Task: estimate the r2SCAN shifted to the HSE06 gap result for wolframite-type MgMoO4 (space group No. 13).
Answer: n∞ 2.23, ε_inf 4.99, index of refraction at 589 nm 2.32, long-wavelength refractive-index anisotropy 0.159, birefringence at a wavelength of 589 nm 0.183 and reciprocal dispersive power 19
When MgMoO4 (C2/m) is measured, the refractive index is 1.84 (powder, at 589 nm, greatest principal value, grain immersion in white light).

Q: What does r2SCAN+rVV10 give for Ba3Ce2PaP6 (space group No. 12)?
A: The mean Bader atomic volume of barium is 27.8 Å^3, the mean Bader atomic volume of cerium is 21.0 Å^3, the mean Bader atomic volume of protactinium is 21.0 Å^3 and the mean Bader atomic volume of phosphorus is 33.1 Å^3.

Q: What does r2SCAN give for TaRu3 (space group No. 44)?
A: The optical absorption per unit volume of a small spherical particle in water between 400 and 700 nm is 7.2 μm²/μm³ and the optical absorption per unit volume of a small spherical particle in water between 700 and 1350 nm is 2.7 μm²/μm³.

Q: What does r2SCAN+U give for AgCu3Mn4O12 (space group No. 204)?
A: The elastic stiffness constant C11 is 342 GPa, the elastic stiffness constant C12 is 141 GPa and the elastic stiffness constant C44 is 97.9 GPa.

Q: What does r2SCAN give for Mg2Ag3Ga2 (space group Immm)?
A: The lightness in the CIE L*a*b* color space is 88, the CIELAB a* is 2, the CIELAB yellow-blue coordinate b* is 0.00 and the CIELAB chroma C* is 2.

Q: What does r2SCAN give for Y2MgAu3Zn4 (space group P-4m2)?
A: The worst-axis resistivity scaling figure of merit ρ0 × λ is 16.3 ×10⁻¹⁶ Ω m².

Q: What does r2SCAN+rVV10 give for Na3LaSm2Se6 (space group No. 12)?
A: The energy offset between the first and second valence bands is 0.00 eV.

Task: estimate the r2SCAN result for MgHfCoRh (space group No. 216).
Answer: imaginary dielectric function ε2 (interband only) at 3 eV 11 and imaginary dielectric function ε2 (interband only) at 5 eV 10

Q: What does r2SCAN give for Zr6VRu5 (space group Immm)?
A: The worst-axis resistivity scaling figure of merit ρ0 × λ is 25.8 ×10⁻¹⁶ Ω m².

Task: estimate the r2SCAN+rVV10 result for Ba3HfP3 (space group No. 14).
Answer: N(EF) with SOC 0.26 per eV per atom

Task: estimate the r2SCAN+rVV10 result for AlSiSe (space group No. 166).
Answer: modulus of rigidity 24.0 GPa, elastic modulus 60.0 GPa, Poisson ratio (ν) 0.25, calculated density 3.17 g cm⁻³, bulk modulus of elasticity 33.7 GPa and universal elastic anisotropy index 2.8

Task: estimate the r2SCAN result for K2RhN2 (space group No. 164).
Answer: optical absorption per unit volume of a small spherical particle in water between 400 and 700 nm 28 μm²/μm³ and optical absorption per unit volume of a small spherical particle in water between 700 and 1350 nm 0.24 μm²/μm³

Task: estimate the r2SCAN result for Pb2TcF8 (space group No. 12).
Answer: mean net atomic charge of Pb from Bader analysis 1.66 e, mean net atomic charge of Tc from Bader analysis 2.43 e and mean net atomic charge of F from Bader analysis -0.72 e

Q: What does r2SCAN give for Cs2Li2GeO4 (space group No. 2)?
A: The ∂Eg/∂p is 143 meV/GPa, the calculated ∂Eg/∂(ln V) is -5.18 eV, the calculated change in the smallest direct energy gap per unit volumetric strain is -4.96 eV and the bulk modulus of elasticity is 36.3 GPa.

Q: What does r2SCAN+rVV10 shifted to the HSE06 gap give for K3NpCl6 (space group No. 148)?
A: The n∞ is 1.57, the ε_inf is 2.46, the index of refraction at 589 nm is 1.58, the long-wavelength refractive-index anisotropy is 0.023, the birefringence at a wavelength of 589 nm is 0.028 and the reciprocal dispersive power is 45.

Q: What does r2SCAN give for Sr3RhSn2 (space group Pnma)?
A: The mean net atomic charge of Sr from Bader analysis is 1.32 e, the mean net atomic charge of Rh from Bader analysis is -1.28 e and the mean net atomic charge of Sn from Bader analysis is -1.35 e.

Q: What does r2SCAN+U give for Ra2CuV2F12 (space group P1)?
A: The hull distance is 0.0 meV/atom, the calculated density is 5.83 g cm⁻³ and the formation energy per atom including spin-orbit coupling is -3.346 eV per atom.

Task: estimate the HSE06 result for Ta2PdSe4S2 (space group C2/m).
Answer: calculated energy band gap 0.00 eV

Task: estimate the r2SCAN+rVV10 result for Ta10SeS3 (space group P4mm).
Answer: unscreened Drude plasma frequency ħω_p 3.35 eV, minimum unscreened ħω_p over polarizations 2.18 eV, lowest-energy plasmon 22.25 eV, −Re(ε)/Im(ε) at a wavelength of 633 nm 0.01, solar energy absorption of an opaque layer 43 % and T_lum (film thickness 10 nm) 25 %

Q: What does r2SCAN give for TaNb14Au (space group P4/mmm)?
A: The lightness in the CIE L*a*b* color space is 84, the CIELAB a* is 0.00, the CIELAB yellow-blue coordinate b* is 9 and the CIELAB chroma C* is 9.

Q: What does r2SCAN + spin-orbit coupling give for C12H11N5O (space group No. 4)?
A: The r2SCAN-calculated gap including spin-orbit effects is 2.66 eV.

Q: What does r2SCAN+rVV10 give for K3NaMg2Cl8 (space group No. 164)?
A: The energy offset between the first and second valence bands is 0.03 eV.

Q: What does r2SCAN give for BiGa2BO6 (space group No. 15)?
A: The formation energy from the elements is -1.96 eV per atom.

Task: estimate the r2SCAN result for Na2ZrMo3O12 (space group No. 15).
Answer: energy offset between the first and second valence bands 0.00 eV

Q: What does r2SCAN give for VCoNiPt (space group No. 47)?
A: The elastic stiffness constant C44 is 148 GPa, the elastic stiffness constant C55 is 160 GPa and the elastic stiffness constant C66 is 165 GPa.

Q: What does r2SCAN give for Hf2NiGe (space group No. 11)?
A: The hyperbolic bandwidth is 0.00 eV and the ⟨ε2^inter⟩ (800–2500 nm) is 34.

Q: What does r2SCAN give for Li2AlRhO4 (space group No. 12)?
A: The electron effective mass mn* (density of states) is 2.9 mₑ, the conduction-band effective DOS at room temperature is 1.2e+20 cm⁻³, the gap to the next-higher conduction band is 0.50 eV, the effective mass of holes is 5.9 mₑ, the valence band DOS mass is 15 mₑ and the VB effective density of states at room temperature is 1.5e+21 cm⁻³.

Task: estimate the r2SCAN result for Mn4TiS8 (space group No. 166).
Answer: Ti atomic magnetic moment μ(Ti) 0.35 μB

Q: What does r2SCAN+rVV10 give for NbSe3 (space group No. 63)?
A: The imaginary dielectric function ε2 (interband only) at 0.5 eV is 17, the imaginary dielectric function ε2 (interband only) at 0.75 eV is 9.3, the imaginary dielectric function ε2 (interband only) at 1 eV is 9.4, the imaginary dielectric function ε2 (interband only) at 1.25 eV is 6.7, the imaginary dielectric function ε2 (interband only) at 1.5 eV is 6.9 and the imaginary dielectric function ε2 (interband only) at 2 eV is 5.0.

Task: estimate the r2SCAN+rVV10 result for K6SBr2Cl2 (space group No. 12).
Answer: calculated energy band gap 2.09 eV

Q: What does r2SCAN give for Sr6Ag3Fe5O10Se4 (space group No. 21)?
A: The magnetic moment per atom is 0.11 μB/atom.

Task: estimate the r2SCAN result for Na4In3RuO8 (space group No. 166).
Answer: magnetic moment per atom 0.06 μB/atom